According to BEEF-vdW, RbCo₃O₆ (rubidium cobalt oxide) in C2/m, monoclinic (+2% biaxial strain in the (010) plane, other dimensions held) has a magnetic moment per atom of 0.2 μ_B/atom.
According to EAM (force field), the Fe-Ni compound Fe₃Ni₅ in P4/mmm, tetragonal has a second-order elastic constant C44 of 112.6 GPa, a ν_H of 0.317, a polycrystalline longitudinal elastic wave velocity v_l of 5.218 km/s, a transverse sound velocity v_t of the polycrystalline aggregate of 2.702 km/s and a Θ_D (elastic) of 402.5 K.
According to PBEsol+DMFT, PSeV in Immm, orthorhombic (+2.25% biaxial strain in the (001) plane, other dimensions held) has a largest long-lived d-shell local moment in the paramagnetic state of 0.510 Bohr magnetons, a max. d-shell μ_inst of 1.890 Bohr magnetons and a quasiparticle mass renormalization of 1.457.
At the HSE06 hybrid DFT level, stannite Cu₂GeHgS₄ in I4̄2m, tetragonal (-2% biaxial strain in the (100) plane) shows a theoretical VBM–CBM gap of 1.1 eV. Experimentally, unstrained Cu2GeHgS4 (high-temperature orthorhombic, Pmn21) has a band gap of 1.6 eV.
According to DFT (PBEsol), Li₄CuBr₅ (lithium copper bromide) in R3m, rhombohedral (+2% uniaxial strain along [11-20]) has an electron effective mass m* of 0.33 m_0.
At the r²SCAN+rVV10 level, carbon dioxide (CO₂) in P4₂/mnm, tetragonal (at 4 GPa) shows a unit-cell parameter a of 3.883 angstrom, a lattice constant c of 4.432 angstrom, a calculated density of 2.187 g/cm³, a ⟨d_NN⟩ of 1.158 angstrom, a shortest C–X distance (X in the first shell) of 1.158 angstrom and a maximum distance from C to its first-shell neighbors of 1.158 angstrom. In experiments on CO2 (solid, Pa-3) at ambient pressure, the density is 1.56 g/cm³ (solid).
At the MACE-MPA-0 (machine-learned potential) level, YTaN2 in P3m1 (P3m1 order with 38% unlike pairs) shows a cell volume per atom of 12 A^3/atom.
According to DFT-LDA, BaAu4Bi4 in I4/m has a formation energy per atom of -0.2 eV/atom.
At the r2SCAN meta-GGA level, the Lu-Pd-Al compound LuPdAl in Pnma, orthorhombic shows a cell volume per atom of 19 A^3/atom.
According to GW (G₀W₀@r²SCAN), cubic potassium hexabromotellurate(IV) (-3% uniaxial strain along [001]) has a theoretical VBM–CBM gap of 3.4 eV. In the lab, unstrained K2TeBr6 (P21/c) shows an optical gap of 2.17 eV (optical).
According to DFT (PBEsol), the Nb-W compound Nb₄W₅ in P3̄m1, trigonal has a second-order elastic constant C33 of 373.8 GPa, a second-order elastic constant C44 of 112.0 GPa, a ν_H of 0.327, a polycrystalline longitudinal elastic wave velocity v_l of 5.174 km/s, a transverse sound velocity v_t of the polycrystalline aggregate of 2.623 km/s and a Θ_D (elastic) of 344.6 K.
According to MS0, BaNiO₈Te₂ in R3̄, rhombohedral has an electron effective mass m* of 0.46 m_0.
At the MS-B86bl level, In2FeCo9N3 in P-3m1 shows a magnetic moment per atom of 1.0 μ_B/atom.
At the r2SCAN meta-GGA level, W₂VCr₂N₅ (tungsten vanadium chromium nitride) in R3m, rhombohedral (remark: doubtful) shows a density of electronic states g(E) within roughly 0.2 eV on either side of the Fermi level of 0.425 states/eV per atom, a spin polarisation in the vicinity of the Fermi level of -22.07 % and a max. atomic spin moment m_s of 2.760 Bohr magnetons.
According to DFT (PBEsol), the Cr-Rh compound CrRh in Amm2, orthorhombic has a cell volume per atom of 12 A^3/atom.
According to optB88-vdW, C₆H₉N₃O₂ in P2₁, monoclinic has a theoretical VBM–CBM gap of 4.3 eV.
According to B1WC, C₆H₄N₂O in P2₁/c, monoclinic (at 2 GPa) has a theoretical VBM–CBM gap of 3.5 eV.
According to PET-OMat-S (machine-learned potential), the Ti-Nb-Pd compound Ti₃Nb₃Pd₂ in R32, rhombohedral has a cell volume per atom of 17 A^3/atom.
According to PET-OMat-S (machine-learned potential), Pb₂Cd₂SnSe₅ (lead cadmium tin selenide) in R3̄m, rhombohedral (R-3m order with 25% unlike pairs) has a Θ_D (elastic) of 182.3 K.
According to SevenNet-0 (machine-learned potential), KBaAs in P-62m has a G_Hill of 9.34 GPa, a Hill Young's modulus E_H of 24.71 GPa, a second-order elastic constant C11 of 33.25 GPa, a second-order elastic constant C12 of 18.70 GPa, a second-order elastic constant C13 of 13.84 GPa and a second-order elastic constant C33 of 51.31 GPa.
At the DFT (PBEsol) level, BrKO₃ in P2₁/m, monoclinic shows a total (electronic + ionic) dielectric constant of 6. As measured, BrKO3 (R3m) has a static permittivity of 7.3 (298 K, at 2 MHz).
At the DFT (PBEsol) level, Li₂MgS₄Si in I4̄2m, tetragonal (remark: without LO-TO splitting) shows a maximum zone-center phonon frequency (no LO-TO splitting) of 526 cm^-1.
At the DFT (PBEsol) level, ReO3-type iron trifluoride in Pm3̄m, cubic (spins 90° spiral) shows a magnetic moment per atom of 0.0 μ_B/atom.
At the DFT-LDA level, HfZr₂TiO₈ (hafnium zirconium titanium oxide) in C222, orthorhombic (-3% biaxial strain in the (010) plane) shows a strain energy E_s of 20.54 meV atom⁻¹ and an average in-plane normal stress (+ tensile, − compressive) of -8.330 GPa.